Computed values

AlSr₂BaO (P4/mmm, No. 123) | SOGGA | softest optical mode frequency at q = 0 (negative if unstable) 63.86 cm-1
pyrite-type MgO₂, +1.5% [001] uniaxial strain | HSE06 hybrid DFT | calculated minimum direct energy gap 6.615 eV | E_strain 1.447 meV per atom | tension-positive uniaxial stress 3.250 GPa [experiment: MgO2 (Pa-3): optical gap 4.41 eV (nanostructure, UV-Vis absorption)]
PdPtFe₂ (Cmmm, No. 65) | HSE06 hybrid DFT | calculated bandgap 0.00 eV
Heusler GaRu₂Nb (Fm3̄m, No. 225) | optPBE-vdW | mean atomic volume 15.0 Å³ per atom
CsIF (I4/mmm, No. 139) | DFT (PBEsol) (remark: without LO-TO splitting) | highest phonon wavenumber at q = 0 (without LO–TO splitting) 252 cm-1
zircon VScO₄ | BLYP | calculated bandgap 2.78 eV [experiment: optical gap 3.49 eV (77 K, lowest band of the luminescence excitation spectrum)]
NbW₂VSi₈ (P4/mmm, No. 123) | PET-OMat-S (machine-learned potential) | elastic stiffness coefficient c44 168.8 GPa | polycrystalline Poisson's ratio ν (Hill average) 0.203 | polycrystalline longitudinal elastic wave velocity vl 7.113 km/s | shear sound speed (polycrystalline) 4.344 km/s | Debye temperature (elastic) 596.1 K
AgTiHf₂ (P4/mmm, No. 123) | DFT (PBEsol) | orientation-averaged ρλ product 14.86 10⁻¹⁶ Ω m² | basal-plane resistivity scaling figure of merit (ρ0λ) 12.29 10⁻¹⁶ Ω m² | ρ0λ along c 25.56 10⁻¹⁶ Ω m² | polycrystalline Poisson's ratio ν (Hill average) 0.316 | polycrystalline longitudinal elastic wave velocity vl 4.107 km/s | shear sound speed (polycrystalline) 2.132 km/s
Sn3SbO4F3 (R3) | DFT (PBEsol) | elastic stiffness coefficient c13 7.28 GPa | elastic stiffness coefficient c33 94.09 GPa | elastic stiffness coefficient c44 5.51 GPa | polycrystalline Poisson's ratio ν (Hill average) 0.319 | polycrystalline longitudinal elastic wave velocity vl 2.236 km/s | shear sound speed (polycrystalline) 1.152 km/s
VFeF₆ (Fm3̄m, No. 225) | r2SCAN meta-GGA (remark: not the ground state; doubtful: the cells may be in different spin or electronic states, so their differences needn't come from the stated change) | softest optical mode frequency at q = 0 (negative if unstable) -952.8 cm-1
W₃TaB₄ (Pmm2, No. 25) | HSE06 hybrid DFT | calculated bandgap 0.00 eV
Al₃Nb₄ (P6/mmm, No. 191) | DFT-LDA | calculated bandgap 0.00 eV
Hf3TiS8 (R-3m) | r2SCAN meta-GGA | enthalpy of formation -1.74 eV/atom
Ga₄CdP₄Se (R3m, No. 160), strained +1.8% in shear between [11̄00] and [112̄0] | HSE06 hybrid DFT | calculated minimum direct energy gap 2.026 eV | E_strain 1.097 meV per atom | tangential stress 0.896 GPa
PbGe₄SSe₄ (R3m, No. 160) | vdW-DF3-opt1 | calculated bandgap 0.27 eV
Ni₂CoPtGe₂ (P4mm, No. 99) | DFT (PBEsol) | lattice parameter along the a axis 3.527 angstrom | c-axis length 6.104 angstrom | mass per unit volume 11.30 g cm⁻³ | average nearest-neighbor distance 2.344 angstrom | mean interatomic distance between nickel and its 9 nearest neighbouring atoms 2.466 angstrom | mean interatomic distance between cobalt and its 9 nearest neighbouring atoms 2.637 angstrom
AlYLaZn (F4̄3m, No. 216) | LAK | enthalpy of formation -0.41 eV/atom
In₂TeS₄ (C2/m, No. 12), -2.25% (001) biaxial strain, out-of-plane dimension fixed | MACE-MPA-0+D3(BJ) (machine-learned potential) (remark: without LO-TO splitting) | highest phonon wavenumber at q = 0 (without LO–TO splitting) 344 cm-1
V2AlC MAX phase (P63/mmc), +4.5% uniaxial strain along [1-100] | HISS | mean atomic volume 11.6 Å³ per atom
PtS₂O₈ (C2/m, No. 12) | DD-r2SCANH | calculated bandgap 5.29 eV
KRbO (R3̄m, No. 166) | PET-OMat-S (machine-learned potential) (remark: doubtful: it relaxed to a cell whose proportions differ from the given one's by over 8%) | mean atomic volume 25.5 Å³ per atom
K2AcSbTe4 (P2/m) | r2SCAN+SOC | enthalpy of formation -1.16 eV/atom
KTlF₂ (R3̄m, No. 166) | DFT-LDA | electron effective mass m* 0.49 m_e
TaMo3 (Cmcm) | MACE-MPA-0 (machine-learned potential) | mean atomic volume 16.3 Å³ per atom